First-principles data

When NbSiC2 [P6_3mc, hexagonal] is calculated with SevenNet-l3i5 (machine-learned potential), the E_f is 0.05 eV atom⁻¹.

When Bi2Sb4Se2Te7 [Cm, monoclinic] is calculated with PBE+D3 (remark: doubtful: it includes the strain energy of another functional's geometry), the E_f is -0.19 eV atom⁻¹.

When MnP-type PtGe is calculated with rSCAN (remark: doubtful: it includes the strain energy of another functional's geometry), the E_f is -0.46 eV atom⁻¹. In the lab, it shows a formation enthalpy of -90.79 kJ/mol, or -0.4705 eV/atom (direct synthesis calorimetry).

We ran GGA-PBE on Ta3Se2S2 [Cm, monoclinic] and found that its E_f is -0.78 eV atom⁻¹.

We ran PET-OMat-S (machine-learned potential) on GeBi2Te4 [R3m, rhombohedral] (remark: doubtful: it includes the strain energy of another functional's geometry) and found that its E_f is -0.17 eV atom⁻¹. In the lab, GeBi2Te4 (alloy, R-3m) shows a formation enthalpy of -114 kJ/mol (quantitative DTA).

We ran LAK on Ni5PdIrCoSi8 [Pm, monoclinic] (remark: doubtful: it includes the strain energy of another functional's geometry) and found that its E_f is -0.34 eV atom⁻¹.

When SnGe4Te5 [Cm, monoclinic] is calculated with GGA-PBE, the E_f is -0.12 eV atom⁻¹.

We ran SevenNet-l3i5 (machine-learned potential) on NiCoFe2 [I4/mmm, tetragonal] and found that its E_f is -0.08 eV atom⁻¹.

We ran r2SCAN+rVV10 on ScLi [P4/mmm, tetragonal] (remark: doubtful: it includes the strain energy of another functional's geometry) and found that its E_f is 0.28 eV atom⁻¹.

When BAs [P6_3/mmc, hexagonal] is calculated with vdW-DF-cx, the E_f is 0.45 eV atom⁻¹.

When rock-salt NaCl [Fm-3m, cubic] is calculated with r²SCAN (remark: doubtful: it includes the strain energy of another functional's geometry), the E_f is -2.09 eV atom⁻¹. In experiments on it, the formation enthalpy is -411.3 kJ/mol (cubic, 298 K).

When Mo2S3Te [P2_1/m, monoclinic] is calculated with PET-MAD-S 1.6+D3(BJ) (machine-learned potential), the E_f is -0.85 eV atom⁻¹.

When ε-InSe is calculated with PET-MAD-S 1.6+D3(BJ) (machine-learned potential), the E_f is -0.67 eV atom⁻¹. Experimentally, InSe (phase not stated) has a formation enthalpy of -118 kJ/mol, or -0.6115 eV/atom (powder, 298.15 K, uncertainty 13 kJ/mol, auxiliary data not documented, oxygen combustion calorimetry).

When NiPdGe2 [Pmc2_1, orthorhombic] is calculated with r²SCAN (remark: doubtful: it includes the strain energy of another functional's geometry), the E_f is -0.33 eV atom⁻¹.

We ran PET-OMAD-S (machine-learned potential) on InAl7P4As2Sb2 [Cm, monoclinic] and found that its E_f is -0.34 eV atom⁻¹.

We ran vdW-DF on Mn2CaSe4 [Fd-3m, cubic] (remark: not the ground state; doubtful: it includes the strain energy of another functional's geometry) and found that its E_f is -0.81 eV atom⁻¹.